Simulation summary

At the r2SCAN+rVV10 level, Sr2Pt4Bi3Sb in P-4m2 shows a V/N of 24.8 Å³/atom.

According to DFT-r2SCAN, Tl2Ca2RuO6 in C2/m has a V/N of 15.8 Å³/atom.

At the DFT-r2SCAN level, Ba2GdPaO6 in C2/m, monoclinic shows a V/N of 17.0 Å³/atom.

At the r2SCAN+rVV10 level, Cs2Pr2PaS6 in C2/m shows a V/N of 33.5 Å³/atom.

According to r2SCAN+rVV10, LiTlCeBr6 in P-31c, trigonal has a V/N of 33.6 Å³/atom.

In the lab, Dy2Si2O7 (P-1) shows a volume of 12.03 Å³/atom (293 K, diffraction). According to DFT-r2SCAN, α-Dy2Si2O7 has a V/N of 11.9 Å³/atom.

According to DFT-r2SCAN, Rb3Zn2F9 in R-3c has a V/N of 15.7 Å³/atom.

At the DFT-r2SCAN level, EuCoGe3 in I4mm, tetragonal shows a V/N of 18.1 Å³/atom.